Calculated properties

When HfSSe [P3m1] is calculated with HSE06+D3(BJ), the volume is 22.2 Å³/atom.
When ordered PbS0.2Se0.6Te0.2 [R3m] is calculated with TM (remark: doubtful), the hole mass (harmonic mean over directions) is 0.147 m_e.
When ordered CsNa0.5Li0.5Te0.25Se0.75 [Fmm2] (at 4.5 GPa) is calculated with DFT-PBEsol (remark: without LO-TO splitting), the top optical phonon is 340 cm-1.
We ran PET-OMAD-S (machine-learned potential) on Hf5BN4 [I4/m] (at 1.5 GPa) and found that its lowest optical phonon at the zone centre (negative if imaginary) is 129.9 cm⁻¹.
When ferroelectric LiNbO3 [R3c] (-2% biaxial strain in the (0001) plane) is calculated with DFT (LDA), the calculated smallest direct gap is 3.609 eV. When unstrained LiNbO3 (R3c) is measured, the smallest direct gap is 4.12 eV (optical absorption).
When MgS2 [Pnnm] is calculated with DFT-PBEsol, the lowest optical phonon at the zone centre (negative if imaginary) is 76.74 cm⁻¹, the mean lattice thermal conductivity at 300 K is 10.06 W/(m K) and the mean lattice thermal conductivity at 300 K with a single isotope of each element is 10.22 W/(m K).
When Hf3S3SeTe2 [P31m] is calculated with HSE06+D3(BJ), the volume is 24.2 Å³/atom.
When Cs2V2Br5Cl [Amm2] is calculated with DFT-HSE06 (remark: not the ground state), the calculated band gap is 3.41 eV.